compound & symmetry & system & method & theoretical band gap Eg [eV] & measured \\
\hline
Heusler TiRu2Al & No. 225 & - & GGA-PBEsol & 0.0 & - \\
tetragonal GeSe2 & No. 122 & under 8 GPa pressure & HSE & 1.4 & GeSe2 (amorphous) at ambient pressure: optical gap = 2.1 eV (298 K) \\
trigonal ZrTi3Se6Te2 & No. 156 & - & r2SCAN+rVV10 & 0.0 & - \\
rhombohedral Bi4SSeTe4 & No. 160 & uniaxial strain ε = +2% along [11-20] & HSE & 0.4 & - \\
monoclinic Na2Li2MgZnTe4 & No. 8 & uniaxial strain ε = +3.6% along [010] & HSE & 1.9 & - \\
monoclinic MgSn2Se3 & No. 12 & ordered, space group C2/m & HSE & 0.8 & - \\
AlSeF & P-1 & - & HSE06+D3(BJ) & 4.2 & - \\
hexagonal BaCaAsH & No. 186 & using the BaCaPH cell parameters & DD-RSH-CAM & 2.6 & - \\
η-Cu2In & P63/mmc & - & r²SCAN & 0.0 & - \\
ZrTeS2 & Pm & - & LDA & 0.0 & - \\
tetragonal TiTaCo4Ag2 & No. 115 & - & LDA & 0.0 & - \\
trigonal InCuTiCl6 & No. 149 & +1.5% (0001) biaxial strain, out-of-plane dimension fixed & LDA & 0.5 & - \\
monoclinic Sn4Ge2S3Te3 & No. 10 & under 4.5 GPa pressure & GGA-PBEsol & 0.0 & - \\
hexagonal ScCo3B2 & No. 191 & strained +2.25% in shear between [11-20] and [0001] & TPSS & 0.0 & - \\
tetragonal TaNb & No. 141 & - & HSE & 0.0 & - \\
tetragonal MnNiZn6 & No. 139 & - & MGGAC & 0.0 & - \\
tetragonal Ba5Sb2OS & No. 123 & - & r2SCAN0 & 1.9 & - \\
SrCu6F8 & R-3 & +0.75% biaxial strain in the (0001) plane & GW (G₀W₀@PBEsol) & 1.4 & - \\
tetragonal Nb4Ru3PtSi8 & No. 121 & using the Nb4Ni3PtSi8 cell parameters & GGA-PBEsol & 0.0 & - \\
tetragonal MoS2 & No. 136 & - & HSE12 & 0.0 & - \\
tetragonal TaAgZn6 & No. 123 & - & HSE & 0.0 & - \\
PuAl3 & Pm-3m & +4.5% biaxial strain in the (001) plane & HSE & 0.0 & - \\
ilmenite-type CaSnO3 & - & strained +0.75% in shear between [0001] and [1-100] & GLLB-SC & 5.9 & unstrained CaSnO3 (R-3): band gap = 4.4 eV (powder, optical absorption) \\
ZrSe3 & Cmcm & at 1 GPa & GFN1-xTB (tight binding) & 0.0 & ZrSe3 (ZrSe3 type, P21/m) at ambient pressure: optical gap = 1.25 eV \\